Simulation summary

| formula | symmetry | system | functional | remark | result | experimental value |
|---|---|---|---|---|---|---|
| AlSi<sub>2</sub>P<sub>5</sub> | No. 59 | - | HSE06 | - | computed band gap 0.63 eV | - |
| Rb<sub>2</sub>TlMgF<sub>6</sub> | No. 225 | - | r²SCAN+U | - | formation energy -2.91 eV/atom | - |
| Au<sub>3</sub>Zn<sub>4</sub> | No. 220 | - | PBE | - | formation energy -0.15 eV/atom | - |
| Rb<sub>2</sub>SnF<sub>6</sub> | No. 225 | - | r²SCAN+U | - | net magnetic moment 0.00 μB/atom | - |
| Rb<sub>2</sub>MoSe<sub>4</sub> | No. 62 | compare: mixture | PBEsol against the same mixture | - | energy in PBEsol above the mixture of its competing phases 49 meV per atom | - |
| Li<sub>2</sub>CoO<sub>2</sub> | No. 164 | - | r2SCAN | - | density 4.11 g/cm³; energy above competing phases 104 meV/atom; cohesive energy 4.33 eV/atom | - |
| Rb<sub>2</sub>LiUH<sub>6</sub> | No. 225 | - | r2SCAN | - | density 4.03 g/cm³; energy above competing phases 240 meV/atom; cohesive energy 2.40 eV/atom | - |
| Ta<sub>6</sub>Ni<sub>7</sub>Ga<sub>6</sub> | No. 115 | - | PBE | - | density 10.91 g/cm³; energy above competing phases 25 meV/atom; cohesive energy 5.47 eV/atom; states at Fermi level 0.22 per eV per atom | - |
| Sr<sub>3</sub>Ca<sub>2</sub>Fe<sub>3</sub>O<sub>12</sub> | No. 146 | - | r²SCAN+U | the magnetic order is undecided | net magnetic moment 0.60 μB/atom | - |
| CsCl-type YIr | - | (111) surface plane | r2SCAN | - | work function 3.45 eV | - |
| SrMg<sub>2</sub>P<sub>2</sub> | No. 164 | - | r2SCAN | - | density 2.83 g/cm³ | - |
| TlWOCl4 | C2/m | - | r²SCAN+U+rVV10 | - | spin polarisation of a current along its best direction 0.0 %; largest altermagnetic splitting 0.00 eV; mean altermagnetic splitting 0.000 eV | - |
| anti-Ruddlesden-Popper Ba<sub>4</sub>Bi<sub>2</sub>O | - | - | r2SCAN | - | density 6.21 g/cm³; energy above competing phases 6 meV/atom; cohesive energy 3.92 eV/atom | - |
| SrCaBiH | No. 129 | - | HSE06 | - | computed band gap 1.02 eV | - |
| Ni6Fe3Si3O16 | C2 | - | HSE06 | - | computed band gap 1.70 eV | - |
| BeMnAl2O6 | P-1 | - | r²SCAN+U | - | volume 8.5 Å³/atom | - |
| Ca<sub>2</sub>V<sub>3</sub>O<sub>7</sub> | No. 1 | - | r²SCAN+U | - | net magnetic moment 0.42 μB/atom | - |
| CaMnScO<sub>4</sub> | No. 5 | - | r²SCAN+U+rVV10 | - | largest atomic moment 3.31 μB; magnetisation 0.00 T; lead of parallel spins over the best other order -5 meV per magnetic atom | - |
| ZnFe<sub>5</sub>O<sub>8</sub> | No. 160 | - | r²SCAN+U | - | formation energy -1.66 eV/atom | - |
| zinc-blende CdTe | F-43m | - | PBE | - | density 5.50 g/cm³; energy above competing phases -304 meV/atom; cohesive energy 2.04 eV/atom | density 5.85 g/cm³ (polycrystal, hot-pressed), cohesive energy 96 kcal/mol (four-coordinate structure) |
| BeCO<sub>3</sub> | No. 135 | - | r2SCAN | - | volume 10.3 Å³/atom | - |
| TlGeTe2 | C2/c | - | r²SCAN+rVV10 | - | shear modulus 13 GPa; Young's modulus 34 GPa | - |
| KH<sub>2</sub>AsO<sub>4</sub> | No. 9 | - | r²SCAN+rVV10 | - | computed band gap 4.87 eV | - |
| LiLaTi<sub>2</sub>O<sub>6</sub> | No. 155 | - | r2SCAN | - | volume 11.2 Å³/atom | - |
| lautite (CuAsS) | - | - | HSEsol | - | computed band gap 0.50 eV | - |
| Sr<sub>2</sub>RuH<sub>4</sub> | No. 139 | - | the learned potential PET-MAD | - | height above the crystal of the lowest other structure that a search finds 1 meV per atom | - |
| Mg<sub>5</sub>Tl | No. 155 | - | r2SCAN | - | formation energy -0.02 eV/atom | - |
| Li<sub>2</sub>Y<sub>3</sub>Mn<sub>2</sub>Te<sub>8</sub> | No. 166 | - | PBE | - | formation energy -0.82 eV/atom | - |
| Mg<sub>2</sub>Al<sub>2</sub>Te<sub>2</sub>Se<sub>3</sub> | No. 164 | - | HSE06+D3 | - | computed least direct gap 2.98 eV; density 4.45 g/cm³; energy above competing phases 11 meV/atom | - |
| LiAuI<sub>4</sub> | No. 14 | - | optB86b-vdW | - | volume 33.5 Å³/atom | volume 33.09 Å³/atom (diffraction) |
| β-NaVO<sub>3</sub> | - | - | r2SCAN | - | volume 13.7 Å³/atom | volume 13.85 Å³/atom (diffraction) |
| FePdOCl3 | Cm | - | r²SCAN+U+rVV10 | - | formation energy -0.80 eV/atom | - |